crystal, symmetry, system, method, remark, result, lab value
K2CaC2O6, R-3m, -0.5% biaxial strain in the (0001) plane, DFT (LDA), -, calculated band-gap energy 4.30 eV, -
HfTi₄Al₂N₇, "R3m, no. 160", -, DFT (r2SCAN), -, density of states within about 0.4 eV of the Fermi energy 0.298 states/eV per atom, -
ordered Hf₀.₅Zr₀.₅NbO₄, "P2/m, no. 10", +1.5% uniaxial strain along [010], DFT (PBE), -, ΔE vs. the undeformed cell 1.120 meV/atom; tension-positive uniaxial stress 2.576 GPa, -
InAuSb₂, "P3m1, no. 156", -, LAK, -, ΔHf -0.07 eV/atom, -
In₂Ge₂O₇, "Fd-3m, no. 227", at 6 GPa, PBEsol+D3(BJ), -, conduction-band effective mass 0.20 m_0, -
YbNb₂O₆, "P4/mmm, no. 123", -, LAK, doubtful, conduction-band effective mass 0.44 m_0, -
Sr₃Co₂O₅Cl₂, "I4/mmm, no. 139", -2% biaxial strain in the (001) plane, DFT (PBEsol), doubtful, highest spin magnetic moment among all atomic sites 1.112 Bohr magnetons, -
MnSnCl₆, "R3, no. 146", +1% biaxial strain in the (0001) plane, rev-vdW-DF2, -, a-axis lattice constant 6.385 Å; unit-cell parameter c 17.44 Å; mass per unit volume 3.126 g cm⁻³; avg. NN distance rNN 2.484 Å; shortest bond length from Cl to its first coordination sphere 2.478 Å; longest Cl bond length in the first coordination shell 2.529 Å, -
wurtzite CdS, "P6₃mc, no. 186", -, PBE+D3, without LO-TO splitting, ω_max(Γ) 306 cm^-1, "CdS (F-43m): highest zone-centre phonon = 246 cm⁻¹ (film, 4.1 nm, 100 K, in situ resonant Raman)"
LiAuTe, Fddd, -, DFT (PBE), -, conduction-band effective mass 0.38 m_0, -
tetragonal SiS2, I-42d, -, DFT (PBEsol), -, orientationally averaged effective hole mass (harmonic average) 1.026 m_0, -
polar orthorhombic ZrO₂, -, -, DFT (LDA), -, orientationally averaged effective hole mass (harmonic average) 1.892 m_0, -